Crystal  Space group  Case  Functional  Result  observed
Mn₃Al₂Si  Cmmm, #65  -  hybrid DFT (HSE06)  electronic density of states near the Fermi level (within about 0.2 eV) 0.410 states/eV per atom; spin polarisation of the electronic states near the Fermi level -43.53 %; maximum site-projected spin moment 3.893 Bohr magnetons  -
C₁₀H₁₀Cl₂HgN₆O₂  P1̄, #2  P = 4.5 GPa  PET-OMAD-S+D3(BJ) (machine-learned potential)  volume 8.9 A^3/atom  C10H10Cl2HgN6O2 (P-1) at ambient pressure: volume 11.54 Å³/atom (298 K, diffraction)
ZrSn2S4Se2  Cm  +1.6% uniaxial strain along [010]  rev-vdW-DF2  strain-induced change in total energy 1.901 meV atom⁻¹; uniaxial tensile stress (negative in compression) 1.588 GPa  -
alpha-As2Te3  C2/m  +4.5% shear strain between [001] and [010]  rev-vdW-DF2  strain-induced change in total energy 7.178 meV atom⁻¹; tangential stress 1.771 GPa  -
Pb2ZnSe2Te  I-4m2  -  SevenNet-0 (machine-learned potential)  volume 35.7 A^3/atom  -
PuGa  I4/mmm, #139  -  DFT-PBEsol  formation enthalpy -0.48 eV atom⁻¹  -
α-B  -  -0.8% strain applied along the [112̄0] axis  DFT-PBEsol  hole conductivity effective mass (directional harmonic mean) 0.275 m_0; strain-induced change in total energy 0.854 meV atom⁻¹; uniaxial tensile stress (negative in compression) -3.711 GPa  unstrained B (β-rhombohedral, R-3m): hole mass 1.8 m_e
Li2SnGeS4  Cm  -1% biaxial strain in the (100) plane  hybrid DFT (HSE06)  volume 21.3 A^3/atom  -